Calculations on orthorhombic ordered Sn0.4Si0.6 in Imm2, #44 (-0.5% isotropic strain within the (100) plane) with GFN1-xTB (tight binding) yield a volume per atom of 25.6 A^3/atom.
Calculations on tetragonal Bi1 Br2 F2 Na1 in P4mm, #99 (under biaxial strain of +2% in the (001) plane, other dimensions fixed) with DFT-PBE yield a strain energy of 4.016 meV atom⁻¹ and an avg. in-plane stress (+ = tension) of 1.670 GPa.
Calculations on C54 TiSi2 in Fddd with SevenNet-0 (machine-learned potential) yield a volume per atom of 14.2 A^3/atom. In experiments on TiSi2 (Fddd), the volume is 14.14 Å³/atom (diffraction).
Calculations on rhombohedral Al4 Co1 Ni2 Ru1 in R-3m, #166 (-1.6% isotropic strain within the (0001) plane) with DFT-PBE yield a calculated E_gap of 0.00 eV.